Simulation summary

CsCl-type RuAl, ε_biax = -1% in the (001) plane by GGA-PBEsol => resistivity from phonons at 300 K (in the basal plane) 6.513 μΩ cm, resistivity from phonons at 300 K (along c) 6.500 μΩ cm, electron-phonon coupling constant λ 0.364, electrons' mean free path at 300 K 9.038 nm; vs measured: unstrained RuAl (Pm-3m): resistivity 14.3 μΩ cm (polycrystal, 300 K, van der Pauw)
RuRh3 (Pm-3m, cubic) by GGA-PBEsol => density of states within about 0.4 eV of the Fermi level 1.231 states/eV per atom, shear modulus (Hill average) 190.0 GPa, Young's modulus (Hill average) 473.2 GPa, highest zone-centre vibration of the computed cell 223.9 cm⁻¹, energy of mixing from Rh and Ru in the Fm-3m structure 6.213 meV/atom, Poisson's ratio (Hill average) 0.245
Ti2NbCN2 (P3m1, trigonal) by PET-OMAD-S (machine-learned potential) => bulk modulus 264 GPa
rock-salt TaC (Fm-3m) by GGA-PBEsol => phonon-limited resistivity at 300 K 15.0 μΩ cm; vs measured: resistivity 25 μΩ cm (cubic (A1))
ScBr3 (Pm-3m, cubic) by GGA-PBEsol (remark: doubtful) => hole mass (harmonic mean over directions) 1.259 m_e
ringwoodite (Mg2SiO4), ε_biax = -1.6% in the (001) plane by rigid-ion Morse (force field) => energy relative to the unstrained cell 5.242 meV/atom, mean in-plane stress, positive in tension -5.605 GPa
w-BN, ε_biax = +2% in the (10-10) plane by non-SCC DFTB (tight binding) => lowest optical phonon at the zone centre (negative if imaginary) 446.3 cm⁻¹
antifluorite Li2Te, at a pressure of 3 GPa by GGA-PBEsol => volume 20.4 Å³/atom; vs measured: Li2Te (Fm-3m) at ambient pressure: volume 22.93 Å³/atom (diffraction)
Ca3GeN (Pm-3m) by GGA-PBE => volume 22.4 Å³/atom; vs measured: volume 21.53 Å³/atom (diffraction)
NbSiAs (P4/nmm, tetragonal), ε_biax = -1.2% in the (001) plane by PET-OMat-S (machine-learned potential) => volume 16.2 Å³/atom; vs measured: unstrained NbSiAs (P4/nmm): volume 16.04 Å³/atom (diffraction)
Sc4Cu3Au (Im-3m) by rSCAN (remark: doubtful: it includes the strain energy of another functional's geometry) => energy of formation -0.43 eV/atom
zinc-blende CdTe (F-43m), at 4 GPa by GGA-PBEsol (remark: without LO-TO splitting) => top optical phonon 163 cm-1; vs measured: CdTe (F-43m) at ambient pressure: highest zone-centre phonon 141 cm⁻¹ (Raman scattering)